Calculated properties

- Si<sub>3</sub>C<sub>5</sub> [P-43m]: PBEsol average volume per atom 9 A^3/atom
- LaMn<sub>2</sub>Ge [R-3m]: PET-OMat-S (machine-learned potential) average volume per atom 19 A^3/atom
- SnI2 [P-3m1]: SevenNet-l3i5+D3(BJ) (machine-learned potential) average volume per atom 40 A^3/atom
- Na<sub>2</sub>Bi<sub>2</sub>S<sub>3</sub>O [Imm2]: r2SCAN average volume per atom 22 A^3/atom
- PtPdGe<sub>2</sub> [Pmc2<sub>1</sub>]: PBEsol average volume per atom 16 A^3/atom
- VMoCo<sub>2</sub>Si<sub>2</sub> [Pmn2<sub>1</sub>]: PBEsol average volume per atom 12 A^3/atom
- ordered PbTe<sub>0.25</sub>Se<sub>0.75</sub> [Pm-3m]: PET-MAD-S 1.6 (machine-learned potential) average volume per atom 31 A^3/atom
- FeCoNi<sub>2</sub> [Pmmm]: EAM (force field) average volume per atom 11 A^3/atom
- Y2ZnHg [Fm-3m]: PET-OMat-S (machine-learned potential) average volume per atom 25 A^3/atom
- Ta<sub>5</sub>NbO<sub>15</sub> [P1]: SevenNet-0+D3(BJ) (machine-learned potential) average volume per atom 13 A^3/atom
- Ba<sub>3</sub>In<sub>2</sub>O<sub>6</sub> [I4/mmm]: MACE-MPA-0+D3(BJ) (machine-learned potential) average volume per atom 18 A^3/atom [experiment: volume = 17.33 Å³/atom (diffraction)]
- Li3ZnSn [R3m]: SevenNet-0 (machine-learned potential) average volume per atom 17 A^3/atom